MVS run on MgLa2SnO6 [R-3] finished: calculated bandgap = 5.31 eV
r2SCAN meta-GGA run on fcc Ni (111), slab thickness = 10.0 Å finished: calculated bandgap = 0.00 eV; vs experiment: bulk Ni (Fm-3m): band gap = 0 eV (a metal, no gap)
HSE06 hybrid DFT run on In2GaSb3 [P-4m2] finished: calculated bandgap = 0.26 eV
r²SCAN-L run on SnGeS3 [P21/c] finished: calculated bandgap = 1.56 eV; vs experiment: band gap = 2.23 eV
HISS run on Ba2SnBi2 (001) [Immm], slab thickness = 10.2 Å finished: calculated bandgap = 0.00 eV
r²SCAN+rVV10 run on NiCu2Zn3 [P-3m1] finished: calculated bandgap = 0.00 eV
DFT-LDA run on Sc2In3N5 [R3m], (11-20) surface, 3.5 Å film finished: calculated bandgap = 1.33 eV
HSE06 hybrid DFT run on K4AgCl5 (100) [I4], slab thickness = 19.1 Å finished: calculated bandgap = 4.50 eV